Calculated properties

crystal	symmetry	case	theory	remark	atomic volume [Å3/atom]	experiment
Ta2RuCu	Cmmm	-	DFT-PBEsol	-	15.1	-
MgBa3O4	Cmmm	-	SOGGA	-	18.0	-
SnSeTe	P-3m1	+1.5% biaxial strain in the (0001) plane	rVV10	-	29.5	-
ZrZn5	Cmmm	-	DFT (LDA)	-	14.9	-
KS8	I-4m2	-	SevenNet-0 (machine-learned potential)	doubtful: it relaxed to a cell whose proportions differ from the given one's by over 8%	33.1	-
In2PN	P-4m2	-	DFT-PBEsol	-	20.0	-
ZnBeTe2	P3m1	-1.5% biaxial strain in the (0001) plane	DFT-PBEsol	-	24.4	-
wurtzite CdTe	P63mc	-	SevenNet-l3i5 (machine-learned potential)	-	36.4	CdTe (F-43m): volume = 34.01 Å³/atom (diffraction)
ZnPt3	I4/mmm	-	DFT-HSE06	-	14.9	ZnPt3 (Pm-3m): volume = 14.75 Å³/atom (diffraction)
Hg2Zn4S3Se3	P3m1	+1% uniaxial strain along [0001]	DFT-r2SCAN	-	23.3	-
Ni3C (trinickel carbide)	R-3c	-	rev-vdW-DF2	-	9.7	-
Ba3Mg2Cu2As4	P-3m1	-	LDA+SOC	-	24.3	-